Simulation summary

Calculations on NbRu2IrO8 [Imm2] with r²SCAN yield a ΔE_f of -1.56 eV per atom.
Calculations on trimanganese tetroxide [No. 227] with PBEsol yield a crystal density of 5.507 g/cm³, a mean NN distance of 1.952 Å, a unit cell dimension a of 8.203 Å and an average distance from the Mn site to its first coordination shell of 1.954 Å. As measured, it has a = 8.64 Å (cubic spinel (β), 1543 K). As measured, Mn3O4 (hausmannite, I41/amd) has a density of 4.8 g/cm³ (artificial oxide, specific gravity).
With PET-OMat-S (machine-learned potential), we obtain for BaSnP2O8 [No. 164] a second-order elastic constant C44 of 35.49 GPa.
Calculations on otavite (cadmium(II) carbonate) [No. 167] with RPBE yield a volume of 12.4 Å3/atom. As measured, it has a volume of 11.39 Å³/atom (diffraction).